crystal, space group, system, functional, remark, result, observed
TiAl2NbCo8, No. 156, -, PET-OMat-S (machine-learned potential), -, volume 12.1 A^3/atom, -
Ba4Zn2AsPBi2, Cm, +3% biaxial strain in the (001) plane, PBE+D3(BJ), -, computed lowest direct bandgap 0.326 eV, -
Y3TlZnP4, P-43m, -, DFT (LDA), -, hole effective mass (harmonic mean over directions) 0.752 m0; Hill shear modulus 7.33 GPa; VRH-averaged elastic modulus E 20.90 GPa; elastic constant C11 66.34 GPa; elastic constant C12 36.61 GPa, -
TiSiO4, Cmmm, on the lattice of SiGeO4, GW (G0W0@LDA), -, computed energy band gap 2.98 eV, -
PbOsPAs, P3m1, -, WC, -, volume 23.7 A^3/atom, -
KNbSe3, R3m, -, PBE0@PBE, -, computed lowest direct bandgap 2.339 eV, -
Ni4AuAgSn4, Pm, -, DFT (LDA), -, ρ_calc 10.46 g/cc; ⟨dNN⟩ 2.540 Å; unit-cell parameter a 5.243 Å; lattice parameter b 4.225 Å; unit-cell parameter c 7.267 Å; conventional-cell β 90.09 deg, -
KBiHf2O6, No. 25, -, DFT (r2SCAN), doubtful, hole effective mass (harmonic mean over directions) 1.712 m0, -
TiNb5C3N3, No. 8, -1.6% (010) biaxial strain, DFT (r2SCAN), -, mean density of states in a window of roughly ±0.4 eV centred on EF 0.366 states/eV per atom, -
CuSe2O5, No. 15, +1.5% (010) biaxial strain, PBE0, not the ground state, computed energy band gap 3.82 eV, -
GaAlP2, P-4m2, +0.75% uniaxial strain along [001], DFT (PBEsol), without LO-TO splitting, highest phonon wavenumber at q = 0 (without LO–TO splitting) 431 1/cm, -
GeBiSbTe4, No. 119, -, MACE-MPA-0 (machine-learned potential), -, volume 32.9 A^3/atom, -
δ-ZrH2, -, -, DFT (PBE), -, volume 9.2 A^3/atom, ZrH2 (I4/mmm): volume 9.13 Å³/atom (diffraction)
ordered Hf0.8Zr0.2Se2, No. 164, +1.2% (0001) biaxial strain, PBE+D3(BJ), -, unit-cell parameter a 3.767 Å; unit-cell parameter c 30.19 Å; ρ_calc 7.138 g/cc; ⟨dNN⟩ 2.680 Å; minimum first-shell distance around Hf 2.677 Å; maximum first-shell bond length around hafnium 2.677 Å, -
YPtSn2, No. 123, -, DFT (PBE), doubtful: it includes the strain energy of another functional's geometry, heat of formation -0.60 eV per atom, -
vacancy-ordered double perovskite K2SnCl6, No. 225, -, TPSS, doubtful, hole effective mass (harmonic mean over directions) 1.789 m0, -
SnO2, No. 180, at the lattice parameters of TiO2, DFT (PBE), -, computed lowest direct bandgap 2.252 eV, "unstrained SnO2 (rutile, P42/mnm): band gap 3.8 eV (powder, UV-vis-NIR diffuse reflectance)"
CrS2, P-3m1, +1.2% uniaxial strain along [1-100], DFT (LDA), -, mean density of states in a window of roughly ±0.2 eV centred on EF 0.675 states/eV per atom; avg. Fermi velocity vF 2.663 10⁵ m/s; spin polarization ratio near the Fermi energy 84.55 %; maximum site-projected spin moment 2.183 μB, -
Pt2Ir2GeSi3, Pm, -, MACE-MPA-0 (machine-learned potential), -, Hill shear modulus 80.63 GPa; VRH-averaged elastic modulus E 213.6 GPa, -
SiO2, No. 119, +1.5% (100) biaxial strain, WC, -, conduction-band effective mass 0.86 m0, "SiO2 (amorphous): electron mass 0.5 m_e (film, tunnelling effective mass, thermally grown thin oxide, Fowler-Nordheim tunnelling)"
ordered MoS0.75SeTe0.25, No. 8, uniaxial strain ε = +0.8% along [010], r²SCAN+D3(BJ), -, volume 20.2 A^3/atom, -
ordered AlAs0.5Sb0.5, No. 156, -, PET-OMAD-S+D3(BJ) (machine-learned potential), -, heat of formation -0.16 eV per atom, -
K5Mn2Tl11, Amm2, -, DFT (PBE), -, maximum site-projected spin moment 3.890 μB, -
Au3Pb, Pmmn, -, DFT (r2SCAN), -, volume 21.3 A^3/atom, -